DFT results

MnCuHg2 [P4/mmm, #123] by MACE-MPA-0 (machine-learned potential) => K0 83 GPa
VFe [Pm-3m] by PBEsol => K0 235 GPa [measured: bulk modulus = 176 GPa (ultrasonic pulse-echo)]
ordered InP0.5As0.5 [P3m1, #156] by LDA => K0 65 GPa
fcc silver by PBE => K0 92 GPa [measured: bulk modulus = 103.6 GPa (fcc, 298 K)]
TaMnRhAl [F-43m, #216], keeping the TaMnCoAl lattice by PET-OMat-S (machine-learned potential) => K0 294 GPa
Ga2AlP2As [P3m1], on the lattice of In2AlP2As by PBE => K0 32 GPa
AuCuNiSn [Pmn21, #31] by MACE-MPA-0 (machine-learned potential) => K0 121 GPa
Ca4AsBiO [I4mm] by r2SCAN => K0 51 GPa
MoPdSi2 [P21, #4] by PET-OMat-S (machine-learned potential) => K0 165 GPa
LiWRu2 [Fm-3m, #225] by r2SCAN => K0 235 GPa
ordered Sn0.25Si0.75O2 [C2, #5] by LDA => K0 27 GPa
ordered Sn0.5Si0.5S2 [P-4m2, #115] by r²SCAN+rVV10 => K0 32 GPa
FeSi [P63/mmc], started as NiAs type by SevenNet-l3i5 (machine-learned potential) => K0 225 GPa [measured: FeSi (B20 cubic, P213): bulk modulus = 168 GPa (300 K, high-pressure powder XRD)]
In3Ga2Sb3As2 [Imm2, #44] by PET-OMat-S (machine-learned potential) => K0 43 GPa
Hf2GeSiO8 [I-4, #82] by PBEsol => K0 246 GPa
ordered AlAs0.75Sb0.25 [Amm2, #38] by PET-MAD-S 1.6+D3(BJ) (machine-learned potential) => K0 64 GPa
Sc2PCl3 [P4/mmm, #123] by PW91 => K0 61 GPa
Hf3Ti4N7 [R-3m, #166] by PET-MAD-S 1.6 (machine-learned potential) => K0 245 GPa
NaLiTaNbO6 [R3, #146] by LDA => K0 123 GPa
zincblende aluminum arsenide [F-43m, #216] by PET-OMat-S (machine-learned potential) => K0 67 GPa [measured: bulk modulus = 74 GPa (X-ray diffraction in a diamond anvil cell)]
YSc2N3 [C2/m] by PET-OMat-S+D3(BJ) (machine-learned potential) => K0 186 GPa
MgCuO2 [Pmn21, #31] by SevenNet-0 (machine-learned potential) => K0 109 GPa
half-Heusler HfNiSi by PBEsol => K0 168 GPa
L12 TiPd3 [Pm-3m] by SevenNet-l3i5 (machine-learned potential) => K0 171 GPa